Simulation summary

[r²SCAN+SOC] Nb₃W₆Ta₂Mo [Immm, #71], at 3 GPa: electronic density of states near the Fermi level (within about 0.4 eV) = 0.556 states/eV per atom
[r²SCAN+rVV10] AgNCO [Cmcm]: G_VRH = 6.12 GPa, E_Hill = 17.13 GPa, polycrystalline Poisson's ratio ν (Hill average) = 0.400
[PBEsol+DMFT] HfZrOsCo [F-43m, #216]: largest lasting magnetic moment of any d shell in the paramagnetic regime = 0.784 μ_B, largest equal-time local magnetic moment of any d shell = 1.565 μ_B, QP mass enhancement = 2.261
[WC] Ca₄MgTe₅ [R-3m, #166], at 6 GPa: calculated VBM–CBM gap = 1.36 eV
[r²SCAN+rVV10] Ba6MgAu [I4/mmm]: electronic density of states near the Fermi level (within about 0.2 eV) = 1.117 states/eV per atom
[r²SCAN+D3(BJ)] SnCl₃F₃Si [C2/m, #12]: theoretical density = 2.739 g cm⁻³, mean distance to the closest neighbouring atom = 1.987 Å, lattice constant a = 12.71 Å, unit-cell parameter b = 9.872 Å, c = 6.126 Å, angle between the a and c axes of the conventional cell = 102.0 °
[SG4] Rh₂Ni₄In₇Sn [Pm, #6], on the lattice of Rh2Pt4In7Sn: electronic density of states near the Fermi level (within about 0.4 eV) = 0.678 states/eV per atom
[r2SCAN] Cs₂ScAlC₄O₁₂ [P-1, #2]: calculated smallest valence-to-conduction band gap at the same k-point = 4.664 eV
[PBEsol] Ir₃Co [I4/mmm, #139], -2% uniaxial strain along [001]: lattice constant a = 3.772 Å, c = 7.367 Å, theoretical density = 20.14 g cm⁻³, mean distance to the closest neighbouring atom = 2.636 Å, minimum first-shell distance around Co = 2.636 Å, maximum first-shell Co–neighbour separation r_max = 2.667 Å
[PET-OMat-S (machine-learned potential)] Ta3B4 [Immm], +1.5% uniaxial strain along [001]: atomic volume = 10.5 A^3/atom [experiment: unstrained Ta3B4 (Immm): volume 10.30 Å³/atom (diffraction)]
[LDA] Cu₃Cd₂AsO₆ [C2/m, #12] (remark: doubtful: it includes the strain energy of another functional's geometry): formation energy per atom = -1.12 eV per atom
[MACE-MPA-0 (machine-learned potential)] Zr₂TiPt₄Si₄ [Immm, #71], -2.4% uniaxial strain along [010]: energy relative to the unstrained structure = 6.651 meV per atom, uniaxial tensile stress (negative in compression) = -5.570 GPa
[PBEsol] NaAgBaFeV₂O₈ [P3m1, #156]: formation energy per atom = -2.09 eV per atom
[BEEF-vdW] NbRuN [P4/nmm, #129]: atomic volume = 12.2 A^3/atom
[MACE-MPA-0+D3(BJ) (machine-learned potential)] Bi4P2Se3 [P-3m1]: elastic stiffness coefficient c44 = 20.41 GPa, polycrystalline Poisson's ratio ν (Hill average) = 0.345
[r2SCAN] rhombohedral ScCuO₂, +4.5% biaxial strain in the (0001) plane, other dimensions held: electron effective mass = 0.81 m_0
[r2SCAN] NaLi2YP2 [P-3m1], on the lattice of NaLi2AcP2: calculated smallest valence-to-conduction band gap at the same k-point = 1.748 eV
[HSE06] titanium orthosilicate (TiSiO₄) [P2₁, #4], on the lattice of SiGeO4: mean distance to the closest neighbouring atom = 1.689 Å, average distance from the Ti site to its 4 nearest neighbors = 1.800 Å
[PBEsol] MnAl₂Ge [Cmcm, #63], spins ferromagnetic: formation energy per atom = -0.18 eV per atom
[r2SCAN] Rb2K2CdBi2 [R-3m], +2% biaxial strain in the (10-10) plane, other dimensions held: energy relative to the unstrained structure = 3.076 meV per atom, average in-plane stress (σ_xx + σ_yy)/2 (tensile > 0) = 0.527 GPa
[rev-vdW-DF2] carbon dioxide (CO₂) [Pa-3, #205], +3% uniaxial strain along [110], other dimensions held: electron effective mass = 0.72 m_0
[PBEsol] LiTiRhGe [F-43m]: polycrystalline Poisson's ratio ν (Hill average) = 0.286, longitudinal wave speed c_L in a polycrystal = 6.037 km/s, shear sound speed (polycrystalline) = 3.302 km/s, Debye temperature from elastic wave velocities = 462.0 K
[PET-MAD-S 1.6 (machine-learned potential)] NaAgZn₂F₆ [P4/mmm, #123] (remark: without LO-TO splitting): highest phonon wavenumber at q = 0 (without LO–TO splitting) = 493 cm^-1
[r²SCAN+D3(BJ)] C₁₂H₁₂N₂Te₂ [P-1, #2] (remark: doubtful: the cell isn't fully relaxed): direction-averaged hole mass m_h (harmonic mean) = 1.272 m_0